First-principles data

HSE06@PBE gives a MgGeN$_2$(11-20) slab in #160 (thickness t = 6.4 Å) an electron affinity of 3.77 eV. DFT-LDA gives an YTaO$_4$(010) slab in #13 (thickness t = 10.7 Å) an electron affinity of 3.73 eV. DFT-LDA predicts that an Al$_2$NP(11-20) slab in #156 (thickness t = 3.5 Å) has an electron affinity of 3.09 eV. HSE06@PBE predicts that a zinc blende AlSb(110) slab (thickness t = 11.0 Å) has an electron affinity of 4.01 eV. As measured, the (110) surface of AlSb (F-43m) has an electron affinity of 3.65 eV (single crystal, (110) face, photoelectric threshold minus gap). r2SCAN+rVV10 gives a sheet of Sn2S3Se in Cm (1 layer) (remark: doubtful) an electron affinity of 5.31 eV. PBE0@PBE predicts that a hexagonal CsCdBr$_3$(10-10) slab (thickness t = 19.8 Å) has an electron affinity of 2.09 eV. PBE+D3 predicts that a thin (100)-oriented layer of ordered Ga$_{0.8}$Al$_{0.2}$P (thickness ≈ 9 Å, indexed as {310} in the underlying cubic cell, In substituted for the outermost Ga) has an electron affinity of 3.12 eV. DFT (PBEsol) predicts that a zinc blende ZnS(110) slab in #216 (thickness t = 3.8 Å) has an electron affinity of 3.26 eV. In the lab, the (110) surface of ZnS (F-43m) shows an electron affinity of 3.8 eV ((110) face, photoemission ionisation energy minus band gap). PBEsol+D3 predicts that a 2D sheet of SbAsO$_4$ has an electron affinity of 2.95 eV. DFT-LDA predicts that a cubic K$_2$PtBr$_6$(111) slab in #225 (thickness t = 11.5 Å) has an electron affinity of 5.28 eV. DFT-LDA predicts that a SnF$_2$(001) slab in #92 (thickness t = 8.5 Å) has an electron affinity of 1.99 eV. PW91 gives a rock salt PbS(001) slab (thickness t = 11.8 Å) an electron affinity of 3.16 eV. In the lab, PbS (Fm-3m) shows an electron affinity of 4.6 eV (300 K). PBE0@PBE gives an orthorhombic MgSiN$_2$(100) slab (thickness t = 10.6 Å) an electron affinity of 1.87 eV. r2SCAN meta-GGA predicts that a zinc blende ZnO(110) slab (thickness t = 11.3 Å) has an electron affinity of 4.63 eV. Experiment gives ZnO (P63mc) an electron affinity of 4.3 eV (quoted as conduction band energy). HSE06@PBE gives a 2D sheet of ordered Hf$_{0.5}$Zr$_{0.5}$S$_2$ an electron affinity of 4.84 eV. r2SCAN meta-GGA gives a sheet of H2CrO2 in Cmc21 (2 layers) (remark: not the ground state) an electron affinity of 1.62 eV.